hexagonal ReTe2 (rhenium ditelluride) (P-6m2) | r²SCAN+rVV10 | volume: 26.5 Å3/atom
monoclinic MgV2O2F8 (C2/m), P = 1 GPa | LDA | volume: 12.5 Å3/atom
cubic Mg2Sc6O (Fm-3m), (110)-plane biaxial strain: -1.5% | PBEsol | volume: 19.8 Å3/atom
orthorhombic InS (indium monosulfide) (Pnnm) | MACE-MPA-0 (machine-learned potential) | volume: 24.9 Å3/atom [experimental value: volume = 23.29 Å³/atom (diffraction)]